chalcopyrite CdSnAs2 was studied in optB86b-vdW, where its a-axis length equals 6.155 angstrom and its c lattice constant equals 12.070 angstrom. In experiments on it, a = 6.093 Å. cubic IrAs3 (Im-3, no. 204) was studied in r2SCAN+D4, where its second-order elastic constant C33 equals 292 GPa, its second-order elastic constant C44 equals 93.1 GPa and its second-order elastic constant C66 equals 93.1 GPa. Heusler Pd2HfIn was studied in vdW-DF2, where its V/N equals 19.4 Å³ per atom. Within PBE+D3, zircon-type HoPO4 is found to have a V/N of 11.9 Å³ per atom. In the lab, it shows a volume of 11.86 Å³/atom (diffraction). Within optB88-vdW, orthorhombic PbHfO3 (Pbam, no. 55) is found to have a G (polycrystalline average) of 77.0 GPa, a polycrystalline Young's modulus E of 194 GPa, an isotropic Poisson's ratio of 0.260, a second-order elastic constant C11 of 213 GPa, a second-order elastic constant C12 of 91.4 GPa and a second-order elastic constant C13 of 61.6 GPa. calcite-type GaBO3 (R-3c, no. 167) was studied in LDA, where its V/N equals 8.3 Å³ per atom. In the lab, it shows a volume of 8.53 Å³/atom (100 K, diffraction). Within rev-vdW-DF2, hcp Re (P63/mmc, no. 194) is found to have a bulk elastic modulus of 377 GPa. When it is measured, the bulk modulus is 372 GPa (300 K). Within r2SCAN, rock-salt KBr (Fm-3m, no. 225) is found to have a V/N of 36.1 Å³ per atom. As measured, it has a volume of 35.69 Å³/atom (diffraction). Within PET-OMat, Reuss's bound at 300 K, on a structure that the potential relaxed and DFT didn't, AlN is found to have a bulk elastic modulus of 184 GPa. Experimentally, it has a bulk modulus of 220 GPa (wurtzite). Within PBE0, α-quartz-type GaAsO4 (P3121, no. 152) is found to have an a-axis length of 5.085 angstrom and a c lattice constant of 11.491 angstrom. In the lab, it shows a = 4.986, c = 11.375 Å (173 K, diffraction). hexagonal Lu5Si3 (P63/mcm, no. 193) was studied in PET-OMat (a learned potential that was trained on PBE), at its own relaxed structure and not DFT's, where its heat of formation equals -0.70 eV atom⁻¹. Within r2SCAN+U, at 300 K with vibrations, dwornikite (NiSO4·H2O) is found to have a V/N of 9.7 Å³ per atom. When it is measured, the volume is 9.52 Å³/atom (273 K, diffraction).